Simulation summary

AlB7N8 (space group Imm2); GFN1-xTB (tight binding) (remark: doubtful: it relaxed to a cell whose proportions differ from the given one's by over 8%); volume: 10.8 Å³ per atom
cubic CsPbF3 (space group Pm-3m), (001) plane strained biaxially by -1%; MACE-MPA-0 (machine-learned potential); volume: 23.3 Å³ per atom [experiment: unstrained CsPbF3 (Pm-3m): volume = 21.77 Å³/atom (diffraction)]
GeSi5N8 (space group I-4); PET-MAD-S 1.6 (machine-learned potential); volume: 9.8 Å³ per atom
ZrTiS4 (space group P-4m2), external pressure of 4 GPa; PET-OMat-S (machine-learned potential); volume: 18.8 Å³ per atom
MnP-type NiSi; PET-OMAD-S (machine-learned potential); volume: 11.8 Å³ per atom [experiment: volume = 12.10 Å³/atom (diffraction)]
NbVO4 (space group Cmmm); PBE; volume: 11.2 Å³ per atom
Ru5Pt3 (space group P-6m2), (0001) plane strained biaxially by +2.4%; MACE-MPA-0 (machine-learned potential); volume: 15.0 Å³ per atom
Mg2AuGe (space group F-43m); r²SCAN; volume: 18.5 Å³ per atom
Ti3Co3Ge2Si (space group P-6); RPBE; volume: 13.8 Å³ per atom
InY2AlN4 (space group P3m1), P3m1 order with 30% unlike pairs; PBEsol; volume: 15.4 Å³ per atom
PdNi3Si4 (space group Pm); GFN1-xTB (tight binding) (remark: doubtful: it relaxed to a cell whose proportions differ from the given one's by over 8%); volume: 14.4 Å³ per atom
MnFe3Sb8O16 (space group C222); PBE+U; volume: 16.8 Å³ per atom